[r2SCAN+U] Ca2CuO3 (space group Immm): spin magnetic moment μ_S on the copper atom = 0.55 Bohr magnetons [expt.: ordered moment 0.09 μB (quasi one-dimensional corner-sharing Cu-O chain structure, single crystal, for Cu, zero-field muon spin relaxation)]
[HSE06+D3] rock-salt ytterbium monoselenide: volume = 24.8 Å³ per atom [expt.: volume 22.67 Å³/atom (diffraction)]
[vdW-DF2] delafossite AgInO2 (space group R-3m): volume = 16.3 Å³ per atom [expt.: volume 14.63 Å³/atom (diffraction)]
[DFT (PBEsol)] wolframite-type magnesium molybdate (space group P2/c): volume = 10.9 Å³ per atom [expt.: MgMoO4 (C2/m): volume 13.23 Å³/atom (293 K, diffraction)]